## Rb2MoOCl5 (I4mm)
mBJ results
largest single-site spin moment (m_max): 0.943 Bohr magnetons

## Cr2MnO8 (P-3, trigonal), 120° spiral magnetic order
rev-vdW-DF2 results
largest single-site spin moment (m_max): 2.477 Bohr magnetons
energy difference ΔE with respect to the FM-initialised solution: 4.048 meV per Mn atom

## UPtGa5 (P4/mmm)
TM results
remark: not the ground state; doubtful
largest single-site spin moment (m_max): 1.389 Bohr magnetons
lab value: ordered moment = 0.24 μB (for U, neutron diffraction)

## spinel Ni2GeO4
PBEsol results
largest single-site spin moment (m_max): 1.538 Bohr magnetons
median photon energy hν for optical transitions: 4.274 eV
lab value: ordered moment = 2.2 μB (spinel, for Ni, neutron diffraction)

## Fe2SrO6 (P-31m, trigonal)
rev-vdW-DF2 results
remark: not the ground state
largest single-site spin moment (m_max): 2.221 Bohr magnetons

## VCrRbCl6 (P-31c, trigonal)
HSE06 results
largest single-site spin moment (m_max): 2.866 Bohr magnetons

## Ag3FeF7 (Cmmm, orthorhombic), +5.4% shear deformation between [100] and [001]
HSE06 results
largest single-site spin moment (m_max): 4.353 Bohr magnetons

## CoTlCl3 (P63/mmc, hexagonal), collinear uudd ordering
PBEsol results
largest single-site spin moment (m_max): 2.349 Bohr magnetons
ΔE with respect to the parallel-spin start: 28.92 meV per Co atom
DOS within ~0.4 eV of EF: 0.748 states/eV per atom

## LiMnAs (P4/nmm), +1% biaxial strain in the (100) plane, other dimensions held
PBEsol results
largest single-site spin moment (m_max): 3.477 Bohr magnetons
energy difference ΔE with respect to the unstrained lattice: 1.108 meV per atom
average in-plane stress (tensile positive): 1.217 GPa
lab value: LiMnAs (P4/nmm): ordered moment = 3.72 μB (for Mn, at 1.6 K, by neutron diffraction, on a powder)

## CaFeOTe (P21/m)
SCAN results
largest single-site spin moment (m_max): 3.400 Bohr magnetons

## NpF3 (P63/m, hexagonal)
PBEsol results
largest single-site spin moment (m_max): 3.453 Bohr magnetons

## BaCu3O4 (Cmmm), +2.25% uniaxial strain along [001]
HSE06 results
remark: doubtful
largest single-site spin moment (m_max): 0.646 Bohr magnetons

## KRbNaHoF6 (P42/mmc)
PBEsol results
largest single-site spin moment (m_max): 3.842 Bohr magnetons
relative energy E_rel (reference: F-43m ordering): 54.51 meV per atom

## NiBa2F6 (P-3m1, trigonal)
r²SCAN+SOC results
largest single-site spin moment (m_max): 1.743 Bohr magnetons
maximum absolute local orbital moment: 0.085 Bohr magnetons
lab value: NiBa2F6 (tetragonal, I4/mmm): ordered moment = 1.9 μB (for Ni, 4.2 K)

## AuRuMn2Mg2 (P6222, hexagonal)
PBE results
largest single-site spin moment (m_max): 3.810 Bohr magnetons

## Cr5CsSe8 (C2/m, monoclinic), P = 1 GPa
r2SCAN results
largest single-site spin moment (m_max): 3.184 Bohr magnetons

## MnNaRbH6 (F-43m, cubic), cell parameters taken from KNaMnH6
rSCAN results
largest single-site spin moment (m_max): 3.046 Bohr magnetons

## Mn6SSeTe4 (P3m1, trigonal)
MS0 results
largest single-site spin moment (m_max): 4.552 Bohr magnetons

## TaFePb2O6 (Pmm2, orthorhombic), +2% strain along the [001] axis, no transverse cell relaxation
LAK results
remark: not the ground state
largest single-site spin moment (m_max): 4.149 Bohr magnetons
lab value: unstrained TaFePb2O6 (alloy, R3m): ordered moment = 3.08 μB (for Fe, 10 K, neutron powder diffraction)

## MnMg2Cl6 (C2/m, monoclinic), opposite spins on successive (001) layers
r²SCAN+rVV10 results
largest single-site spin moment (m_max): 4.521 Bohr magnetons
total energy relative to the ferromagnetically initialized calculation: -0.12 meV per Mn atom

## Pt2Nb2VS10 (P-3m1, trigonal)
HSE06+D3(BJ) results
largest single-site spin moment (m_max): 1.239 Bohr magnetons

## V2Al2BaO8 (P-3, trigonal)
revPBE0 results
largest single-site spin moment (m_max): 1.039 Bohr magnetons

## ZnCoBa2O2S2 (P3m1, trigonal), (0001) biaxial strain, ε = +3.6%
HSE06 results
largest single-site spin moment (m_max): 2.315 Bohr magnetons

## Mn2GaLiO6 (R3, rhombohedral), FM spin arrangement
LDA+U results
largest single-site spin moment (m_max): 3.078 Bohr magnetons